[r2SCAN] Ti6C3O2 (001) surface (C2/m, no. 12): surface energy = 1.9 J/m²
[r²SCAN+rVV10] BiTe (P-3m1): volume = 35 Å³ per atom; vs experiment: volume = 33.89 Å³/atom (diffraction)
[r2SCAN] Co5Mn6Ge (Pmmm, no. 47): magnetic moment = 1.6 μB per atom
[G₀W₀@r²SCAN (with r²SCAN's spin-orbit coupling added)] ZrCa6Se8 (Fm-3m, no. 225): theoretical least direct gap by G0W0 with spin-orbit coupling = 3.10 eV, theoretical excess of the least direct gap over the band gap by G0W0 with spin-orbit coupling = 0.00 eV
[r2SCAN] AgMg2AlSe4 (Pmn21): density = 4.06 g/cm³, energy above competing phases = -1 meV/atom, cohesive energy = 3.61 eV/atom
[HSE06+D3] chalcopyrite silver aluminum diselenide (I-42d, no. 122): theoretical band gap = 2.4 eV; vs experiment: band gap = 2.7 eV (powder, diffuse reflectance)
[HSE06] Sb3Te2S (P-3m1, no. 164): theoretical band gap = 0.0 eV
[AMSET (on r²SCAN's bands)] ZnSnAsP (I212121): mobility of electrons in the cell = 5622.5 cm²/(V s), mobility of holes in the cell = 343.2 cm²/(V s)
[r2SCAN] TbMgCo4 (F-43m): lead of the best altermagnetic order over the best other = -237.0 meV per magnetic atom
[the RPA on formation and cohesion (on r²SCAN's orbitals)] As2TeSe2 (C2/m): formation energy by the RPA = -0.09 eV per atom, cohesive energy by the RPA = 2.61 eV per atom
[r²SCAN+rVV10] CdRbGeAs2 (P-1, no. 2): formation energy = -0.4 eV per atom
[r2SCAN] Sb2AsSe2 (C2/m, no. 12): density = 5.71 g/cm³, energy above competing phases = 0 meV/atom, cohesive energy = 2.79 eV/atom